Computed values

We ran GGA-PBE on KNi2S3 (R-3m) (compare: mixture) and found that its V_atom (PBE) is 20.99 Å3/atom and its GGA-PBE formation energy E_form is -0.624 eV atom⁻¹.
We ran r²SCAN+U on MgMo2O4 (Fd-3m) and found that its magnetic moment is 0.00 Bohr magnetons per atom.
We ran HSE on orthorhombic Ba1 Hf1 Se3 (Pnma) and found that its theoretical minimum direct band gap is 1.06 eV.
When orthorhombic Co1 O3 Rb2 (Cmcm) is calculated with r²SCAN+U, the magnetic moment is 0.00 Bohr magnetons per atom.
When rhombohedral Cd3 O6 Se1 (R3) is calculated with r²SCAN, the density is 7.10 g/cm³, the decomposition energy ΔE_d (compound minus competing phases) is 65 meV per atom and the cohesive energy is 3.31 eV atom⁻¹.
We ran r²SCAN+rVV10 on cubic Br6 Rb2 Ta1 (Fm-3m) and found that its transport spin polarization for the optimal current direction is 0.0 %, its maximal altermagnetic spin-splitting energy is 0.00 eV, its average altermagnetic (AM) splitting of opposite-spin bands is 0.000 eV and its energy of the lowest non-altermagnetic order relative to the lowest altermagnetic order is -9.4 meV per magnetic atom.
When monoclinic Cu2 Fe1 Li1 O4 (C2/c) is calculated with r²SCAN, the theoretical energy gap is 0.76 eV.
We ran r²SCAN on orthorhombic Cl1 F3 V1 (Aea2) (bands: r2scan) and found that its bandwidth of the frontier d states is 1.47 eV, its dominant hopping parameter t for the frontier d bands is 0.133 eV, its effective lattice dimensionality set by the strong intersite hopping amplitudes is 2 and its on-site energy spread within the frontier d manifold is 0.45 eV.
When orthorhombic Co2 Cs5 O7 (Fmmm) is calculated with r²SCAN+U, the max. atomic moment is 2.84 Bohr magnetons, the volume magnetization μ_0M is 0.03 T and the energy of the lowest non-ferromagnetic order relative to the ferromagnetic state is -300 meV per magnetic atom.
We ran r²SCAN+rVV10 on VMoO4F2 (P21/m) (remark: the magnetic order is undecided) and found that its max. atomic moment is 0.32 Bohr magnetons, its volume magnetization μ_0M is 0.00 T, its magnitude of the spin polarisation P at the Fermi energy is 0.0 % and its energy of the lowest non-ferromagnetic order relative to the ferromagnetic state is -3.9 meV per magnetic atom.
We ran r²SCAN+rVV10 on orthorhombic SeO2 (selenium dioxide) (Pbcm) and found that its bulk modulus K is 31 GPa.
We ran DD-r²SCANH with spin-orbit coupling on trigonal Ba3 Hf2 O9 Sn1 (P-3m1) and found that its minimum direct energy gap less the fundamental gap with the dielectric-dependent hybrid DD-r²SCANH is 0.23 eV.
We ran r²SCAN on Cu2MnAl Heusler alloy (Fm-3m) and found that its formation energy from the elements is -0.23 eV atom⁻¹.
We ran r²SCAN+U on tetragonal O4 Re1 V1 (I41md) and found that its volume per atom is 10.7 Å3/atom.
We ran HSE on hexagonal Ca1 Na1 Sb1 (P63/mmc) and found that its theoretical energy gap is 0.55 eV.
We ran PBEsol+DMFT at 600 K with a fixed double counting on Co2TiGe (Fm-3m) (double counting: fixed, kelvin: 600) and found that its smaller of the magnetic-ion shares of the valence and conduction band edge states in DMFT, taken as 0 when no gap exists or a wide band sets it is 0.0 % and its mean long-time local moment on cobalt in dynamical mean-field theory is 0.5 Bohr magnetons.
We ran r²SCAN on tetragonal ThSiO4 (thorium silicate) (I41/amd) and found that its volume per atom is 13.5 Å3/atom. In the lab, ThSiO4 (I41/amd) shows a volume of 13.43 Å³/atom (diffraction).
When tetragonal As3 S1 Sc3 Zr1 (P4/mmm) is calculated with r²SCAN, the formation energy from the elements is -1.66 eV atom⁻¹.
When trigonal Cu1 Na1 Nb2 S4 (P3m1) is calculated with r²SCAN, the volume per atom is 17.1 Å3/atom.
We ran r²SCAN on tetragonal Ba1 Fe2 Ge2 (I4/mmm) and found that its volume per atom is 21.7 Å3/atom.
When Hf2SnN4 (Fd-3m) is calculated with r²SCAN+rVV10, the magnetic moment is 0.00 Bohr magnetons per atom.
We ran r²SCAN on orthorhombic Mg6 O8 Pt1 (Pmmm) and found that its volume per atom is 10.1 Å3/atom.
When KB2H7 (Pca21) is calculated with r²SCAN, the volume per atom is 10.6 Å3/atom.
When tetragonal SmOCl (samarium oxychloride) (P4/nmm) is calculated with r²SCAN, the volume per atom is 17.9 Å3/atom. Measurements on it find a volume of 17.76 Å³/atom (diffraction).
We ran r²SCAN+rVV10 on Cs2CoCrS4 (C2) and found that its max. atomic moment is 2.09 Bohr magnetons, its volume magnetization μ_0M is 0.00 T and its energy of the lowest non-ferromagnetic order relative to the ferromagnetic state is -62 meV per magnetic atom.
We ran GW (G0W0@r²SCAN) on orthorhombic MgSiAs2 (magnesium silicon arsenide) (C222) and found that its theoretical energy gap is 1.87 eV. Measurements on MgSiAs2 (I-42d) find a band gap of 1.83 eV.
We ran r²SCAN on rhombohedral Li6 Lu1 Sb3 (R-3m) and found that its magnetic moment is 0.00 Bohr magnetons per atom.
When orthorhombic Be1 F4 Mn1 (Cmcm) is calculated with r²SCAN+U, the max. atomic moment is 4.21 Bohr magnetons, the volume magnetization μ_0M is 0.00 T and the energy of the lowest non-ferromagnetic order relative to the ferromagnetic state is -1 meV per magnetic atom.
We ran r²SCAN on tetragonal Co3P (tricobalt phosphide) (I-4) and found that its volume per atom is 10.6 Å3/atom.
We ran r²SCAN+rVV10 on tetragonal Au1 Cl2 Cs1 I1 (I4/mmm) and found that its theoretical energy gap is 0.98 eV.
We ran r²SCAN on orthorhombic Cr1 Mg1 P1 (Pnma) and found that its density is 3.76 g/cm³, its decomposition energy ΔE_d (compound minus competing phases) is 80 meV per atom and its cohesive energy is 3.37 eV atom⁻¹.
We ran r²SCAN+rVV10 on cubic Cl6 Cs2 K1 Sm1 (Fm-3m) and found that its volume per atom is 35.0 Å3/atom.